DFT results

At the G0W0 with spin-orbit coupling level, Li3YBi2Se2S4 (C2/m, monoclinic) shows a calculated E_gap of 2.10 eV. At the DD-r2SCANH with spin-orbit coupling level, Ce3GeO8 (I-42m, tetragonal) shows a calculated E_gap of 3.34 eV. According to HSE06, InAl2P3 (Imm2, orthorhombic) has a calculated E_gap of 2.20 eV. At the r2SCAN level, ZnGa2GeO6 (R3, rhombohedral) shows a calculated E_gap of 3.05 eV. According to HSE06, LiScSe2 (P3m1) has a calculated E_gap of 2.36 eV. According to HSE06, CsCuHfSe3 (Cmcm, orthorhombic) has a calculated E_gap of 1.14 eV. In the lab, it shows a band gap of 1.2 eV (powder, diffuse reflectance). According to DD-r2SCANH with spin-orbit coupling, Sr5Mg6Hg4P10 (C2/m, monoclinic) has a calculated E_gap of 1.71 eV. According to r2SCAN, Li3BiBr6 (P31m, trigonal) has a calculated E_gap of 3.79 eV. At the HSE06 level, Li2MgGeS4 (Pmn2_1, orthorhombic) shows a calculated E_gap of 3.86 eV. According to G0W0 with spin-orbit coupling, MgSnP2 (I-42d, tetragonal) has a calculated E_gap of 2.38 eV. At the DD-r2SCANH with spin-orbit coupling level, Zr3TiO8 (Fmm2, orthorhombic) shows a calculated E_gap of 5.62 eV. At the DD-r2SCANH with spin-orbit coupling level, RaZn2P2 (P-3m1) shows a calculated E_gap of 1.29 eV. At the HSE06 level, Y2CI2 (R-3m) shows a calculated E_gap of 1.17 eV. At the HSE06 level, GeICl (Pnma, orthorhombic) shows a calculated E_gap of 3.23 eV. According to HSE06, rhombohedral Ba2BiTaO6 has a calculated E_gap of 3.58 eV. When Ba2BiTaO6 (R-3) is measured, the band gap is 3.2 eV (film, 40 nm, optical absorption). At the r2SCAN level, Mg3MoN4 (I-43m, cubic) shows a calculated E_gap of 1.30 eV. According to r2SCAN, TiMo (Fd-3m, cubic) has a calculated E_gap of 0.00 eV. At the GW (G0W0@r2SCAN) level, Sr3MgGe2O8 (C2/c, monoclinic) (start: r²SCAN) shows a calculated E_gap of 6.72 eV. According to HSE06, SrZn2Sb2 (P-3m1) has a calculated E_gap of 0.34 eV. Experimentally, SrZn2Sb2 (P-3m1) has a band gap of 0.27 eV (polycrystal, thermal gap from the Seebeck maximum). According to HSE06, ScCl2F (Immm, orthorhombic) has a calculated E_gap of 5.00 eV. According to HSE06, LiCuS (R-3m, rhombohedral) has a calculated E_gap of 2.35 eV. In the lab, LiCuS (phase not stated) shows an optical gap of 2.0 eV (assuming indirect transition, sputtered film, optical transmission and reflection). According to HSE06, SrB2H6 (R-3, rhombohedral) has a calculated E_gap of 5.36 eV. At the r2SCAN+rVV10 level, half-Heusler HfIrSb shows a calculated E_gap of 1.40 eV. According to r2SCAN, TlTaO3 (Fd-3m) has a calculated E_gap of 0.57 eV.